- Cu5Co3 (P4/mmm): PBEsol+DMFT largest lasting magnetic moment of any d shell in the paramagnetic regime 1.124 Bohr magnetons, largest instantaneous d-shell magnetic moment 1.666 Bohr magnetons, quasiparticle mass enhancement 3.258
- C26H16Te2 (P2/c): r²SCAN+D3(BJ) average electron effective mass 6.74 m₀
- Na2PbZn2S4 (C2/m): GGA-PBEsol enthalpy of formation -0.79 eV/atom
- ordered Ti0.75Zr0.25S0.75Se1.25 (Cm): HSE06+D3(BJ) (remark: doubtful) calculated min. direct gap 0.444 eV
- HfTiO4 (P-421m), +1.6% biaxial strain in the (001) plane: GGA-PBEsol E(ε) − E(0) 6.077 meV/atom, mean in-plane stress σ∥ (positive = tensile) 5.566 GPa
- Ga2AlNP2 (P3m1): HSEsol calculated electronic band gap 0.00 eV
- InCuSi2O6 (R3), +0.5% biaxial strain in the (0001) plane: HSE cell volume per atom 9.8 Å^3/atom
- NpOSe (P4/nmm), +2.4% uniaxial strain along [100]: PBEsol+SOC (remark: doubtful) DOS near EF (about ±0.2 eV) 1.513 states/eV per atom
- NiIr2Si2 (P3m1): GGA-PBEsol cell volume per atom 14.8 Å^3/atom
- LiNCO (R3m): r²SCAN (remark: doubtful) harmonic average of the effective mass of holes over crystal directions 2.022 m₀
- NiSbO2 (C222_1), spins ferromagnetic: v2-sregTM DOS near EF (about ±0.4 eV) 0.138 states/eV per atom, spin polarization around the Fermi energy -66.83 %, highest spin moment of any atom 0.968 Bohr magnetons
- Al11Ti5 (P4mm), +2.4% uniaxial strain along [110]: EAM (force field) E(ε) − E(0) 4.052 meV/atom, uniaxial stress (tension positive) 3.049 GPa
- ordered Ba0.75Sr0.25NiO2 (Imm2), +1% uniaxial strain along [001], other dimensions held: r²SCAN average nearest-neighbour interatomic distance 2.079 Å, shortest O–neighbor distance in the first coordination shell 1.877 Å, largest O–ligand distance in the first coordination shell 1.890 Å
- hexagonal TaB2: rev-vdW-DF2 cell volume per atom 9.1 Å^3/atom [expt.: volume = 8.90 Å³/atom (diffraction)]
- C8H6Te2 (P21/c), at 1.5 GPa: HSE06+D3 length of lattice vector a 9.476 Å, unit-cell edge length b 5.691 Å, c-axis length 7.875 Å, ρ_calc 2.989 g/cc, average nearest-neighbour interatomic distance 1.238 Å, shortest H–neighbor distance in the first coordination shell 1.079 Å
- Sn2NaAs2 (R-3m), +0.75% uniaxial strain along [1-100]: GGA-PBEsol DOS near EF (about ±0.2 eV) 0.332 states/eV per atom, E(ε) − E(0) 0.265 meV/atom, uniaxial stress (tension positive) 0.412 GPa